First-principles data

| Formula | Space group | System | Functional | Remark | Result | lab value |
|---|---|---|---|---|---|---|
| Al4 Co1 Cu2 Ir1 | Cmm2 | palladium substitutional on copper (Pd_Cu), 1 in 8 | DFT (r2SCAN) | - | density of states within about 0.4 eV of the Fermi level 0.103 states/eV per atom | - |
| Mn1 N1 Nb1 | I4_1md | - | PET-OMat-S (machine-learned potential) | doubtful: it relaxed to a cell whose proportions differ from the given one's by over 8%; without LO-TO splitting | top optical phonon 602 cm-1 | - |
| Cl1 In1(100) slab | Cmcm | 6.4 Å film | DFT-LDA | - | ionization energy 5.5 eV | - |
| brucite (H2MgO2) | - | neutral magnesium vacancy defect (Vac_Mg), 45-atom cell | vdW-DF | - | net spin moment of the cell 2 μB; largest spin moment on one atom 0.233 μB | - |
| Al2 B4 N3 P3 | C2 | - | DFT (r2SCAN) | - | energy of formation -0.3 eV/atom | - |
| ilmenite MgSnO3(0001) slab | - | 14.3 Å film | DFT (PBE) | - | electron affinity 3.3 eV | - |
| rock-salt HfN | - | neutral nitrogen self-interstitial (N_i), 32-atom cell, Hf-rich | WC | doubtful: it includes the strain energy of another functional's geometry | defect formation energy 6.4 eV | - |
| Mg2Ag | - | (001) film, about 10 Å thick, with Zn for the outermost Mg | optB88-vdW | - | work function 4.1 eV | - |
| Hf1 S1 Se1 | - | neutral hafnium vacancy defect (Vac_Hf) (next to 1 S and 5 Se) in a sheet, 27-atom cell, from the pure elements | DFT-LDA | - | defect formation energy 6.0 eV | - |
| L12-ordered Au3Cu | - | - | CHGNet 0.3.0 (machine-learned potential) | - | volume 17 Å³/atom | volume = 15.76 Å³/atom (diffraction) |
| Ge1 Pd3 Pt3 Si2 | Pm | - | DFT (PBE) | - | density of states within about 0.4 eV of the Fermi level 0.202 states/eV per atom | - |
| ordered Ga0.5Al0.5Sb(010) slab | Cm | 11.2 Å film | DFT (r2SCAN) | - | work function 4.4 eV | - |
| ordered AgCl0.5Br0.5 | Imma | lead substitutional on silver (Pb_Ag) (next to 2 Br and 4 Cl), 1 in 16 | PET-OMat-S (machine-learned potential) | - | substitution energy -0.5 eV | - |
| C1 Ge1 Si2 | P3m1 | nitrogen substitutional on carbon (N_C) (site 1 of 2), 1 in 8 | GFN1-xTB (tight binding) | - | density of states within about 0.4 eV of the Fermi level 0.146 states/eV per atom | - |
| Ni3PtSi4 | Pm | Ag substituting for Ni (site 2 of 3), 1 in 12 | DFT (r2SCAN) | - | lattice constant a 5.261 Å; lattice constant b 3.449 Å; lattice constant c 5.748 Å; mean distance from the doped site to its 10 nearest neighbours 2.597 Å; change in volume per atom 2.475 % | - |
| Al1 Ga1 O3(11-20) slab | R3c | 4.9 Å film | DFT (PBEsol) | - | mean distance to the nearest neighbour 1.834 Å; distance between the film's outermost nuclei 4.259 Å; shortest distance between two atoms 1.758 Å | - |